Simulation summary

DFT-HSE06 gives Ta₃VO₁₀ in Pm ([100] axis strained uniaxially by +2%) a calculated smallest direct gap of 3.122 eV.
DFT-PBE gives HfNbV₂O₈ in C2/m a lattice constant a of 9.385 Å, a lattice constant b of 6.153 Å, a lattice constant c of 4.695 Å, a density of 6.141 g/cm³, a mean distance to the nearest neighbour of 1.990 Å and a β of the conventional cell of 90.33 °.
PET-OMat-S (machine-learned potential) gives Cu12Sn3Sb in Pmm2 (remark: without LO-TO splitting) a top optical phonon of 211 cm⁻¹.
rSCAN gives B1 silver chloride ([110] axis strained uniaxially by +0.75%) (remark: doubtful) a hole mass (harmonic mean over directions) of 0.668 m_e.
DFT-PBEsol gives rhombohedral perovskite potassium niobate a volume of 12.8 Å³ per atom. In experiments on KNbO3 (P4mm), the volume is 12.98 Å³/atom (diffraction).
PBEsol+D3 predicts that Ga₃AlPAs₃ in Cm (under biaxial strain of +2.4% in the (010) plane) has a hole mass (harmonic mean over directions) of 0.117 m_e.
RPBE gives HgMnS₂ in Cm (under biaxial strain of -1.6% in the (001) plane) a largest spin moment on one atom of 4.425 μB.
DFT-PBEsol gives ordered Si₀.₅Ge₂.₅N₄ in Pm (sheared by +1.5% between the [010] and [001] axes) a mean electron mass of 0.29 electron masses.
PET-OMat-S+D3(BJ) (machine-learned potential) gives ordered CdSe₀.₂Te₀.₈ in I4̄ (remark: without LO-TO splitting) a top optical phonon of 175 cm⁻¹.
SevenNet-l3i5 (machine-learned potential) gives ordered Ge₁.₅Si₀.₅C in P6₃/mmc a lowest optical phonon at the zone centre (negative if imaginary) of -154.0 cm⁻¹.
DFT-PBE gives rock-salt silicon carbide in Fm3̄m a density of states within about 0.2 eV of the Fermi level of 0.142 states/eV per atom.
DFT-PBE gives TlTe (thallium monotelluride) in I4/mcm a lattice constant a of 13.29 Å, a lattice constant c of 6.200 Å, a density of 8.055 g/cm³, a mean distance to the nearest neighbour of 3.286 Å, a shortest distance from Tl to its first shell of neighbours of 3.520 Å and a longest distance from Tl to its first shell of neighbours of 3.754 Å. As measured, TlTe (I4/mcm) has a = 12.95, c = 6.175 Å (body-centred tetragonal) and a density of 8.42 g/cm³ (tetragonal).
DFT-r2SCAN gives Al2MnAg in P4/mmm a net moment of 0.68 μB per atom.
MACE-MPA-0+D3(BJ) (machine-learned potential) predicts that Hg₃Zn₃SeTe₅ in P3m1 has a volume of 30.9 Å³ per atom.
DFT (LDA) predicts that Mn₂PtNi in Pmmm (under biaxial strain of +1% in the (001) plane) (remark: doubtful) has a lowest optical phonon at the zone centre (negative if imaginary) of 115.6 cm⁻¹.
rSCAN gives TiTaNbN₃ in Imm2 (remark: doubtful: it includes the strain energy of another functional's geometry) an energy of formation of -1.38 eV per atom.
DFT-PBE gives HfZrNi2Al2 in Amm2 a density of states within about 0.4 eV of the Fermi level of 0.501 states/eV per atom.
DFT-PBEsol predicts that Hg₂Zn₂S₃Se in P3m1 has a volume of 23.1 Å³ per atom.
DFT-PBEsol predicts that LuNbO₄ (lutetium niobate) in I4₁/amd has a density of 6.599 g/cm³, a mean distance to the nearest neighbour of 1.903 Å, a lattice constant a of 7.135 Å, a lattice constant c of 6.561 Å and a mean distance from the Lu site to its 8 nearest neighbours of 2.359 Å.
WC predicts that PbCd₂SSe₂ in P3̄m1 (under biaxial strain of +1.2% in the (0001) plane) has an energy relative to the unstrained cell of 1.975 meV/atom and a mean in-plane stress, positive in tension of 1.122 GPa.
DFT-PBEsol predicts that CdFeO2 in P4/mmm has a volume of 11.5 Å³ per atom.
DFT-PBE predicts that Cd₄Hg₂SSe₅ in P3m1 (under biaxial strain of -0.8% in the (112̄0) plane) has a volume of 29.2 Å³ per atom.
rVV10 gives SbNbTe₄ in P6̄m2 an energy of formation of -0.09 eV per atom.
DFT-PBEsol predicts that ordered Ga₀.₂Al₀.₈P in Cm (under biaxial strain of +2% in the (001) plane) has a volume of 20.9 Å³ per atom.
PET-OMAD-S (machine-learned potential) gives rock-salt LaP in Fm-3m (+3% biaxial strain in the (001) plane, other dimensions held) a lowest optical phonon at the zone centre (negative if imaginary) of 105.4 cm⁻¹.
DFT-r2SCAN predicts that LaVO₃ (lanthanum vanadite) in R3̄c has a net moment of 0.40 μB per atom.
DFT-PBE gives PbIn in I4̄m2 (remark: doubtful) a density of states within about 0.2 eV of the Fermi level of 0.642 states/eV per atom.
DFT (LDA) predicts that TaMoS₄ in P3̄m1 (remark: doubtful: it includes the strain energy of another functional's geometry) has an energy of formation of -1.14 eV per atom.
GFN1-xTB (tight binding) gives In₆P₅As in R3 an elastic constant C44 of 18.73 GPa.
MACE-MPA-0 (machine-learned potential) gives Co3Cu in C2/m a lowest optical phonon at the zone centre (negative if imaginary) of 125.3 cm⁻¹.
LDA+SOC predicts that ordered HfSi₀.₅Ge₀.₅ in Pmmm (lattice fixed to that of Ti₂SiGe) has a calculated band gap of 0.00 eV.
DFT-PBE gives MgCd2ZnTe4 in I-4 (-0.5% biaxial strain in the (001) plane) a mean electron mass of 0.09 electron masses.